Q: What does revPBE give for fcc Cu?
A: The volume per atom is 12.3 Å^3/atom.
Experimentally, Cu (Fm-3m) has a volume of 11.81 Å³/atom (diffraction).

Task: estimate the SevenNet-0 (machine-learned potential) result for the Li-Ag-Zn-Ga compound Li4Ag8Zn3Ga [Pm-3m].
Answer: volume per atom 16.1 Å^3/atom

Q: What does r²SCAN give for Lu3AlO6 (lutetium aluminum oxide) [R-3]?
A: The volume per atom is 12.4 Å^3/atom.

Q: What does DFT-LDA give for Al2NP [P3m1]?
A: The volume per atom is 14.6 Å^3/atom.

Q: What does r2SCAN+D3(BJ) give for 1T-TiSe2?
A: The volume per atom is 21.8 Å^3/atom.
In experiments on it, the volume is 21.80 Å³/atom (diffraction).

Q: What does PET-MAD-S 1.6 (machine-learned potential) give for Cd3SSe2 [Cm]?
A: The volume per atom is 27.6 Å^3/atom.

Q: What does GGA-PBE give for ordered Hf0.75Zr0.25O2 [P1]?
A: The volume per atom is 11.3 Å^3/atom.

Task: estimate the GGA-PBEsol result for ordered Ba0.5Ca0.5Pd2As2 [I4/mmm].
Answer: volume per atom 19.9 Å^3/atom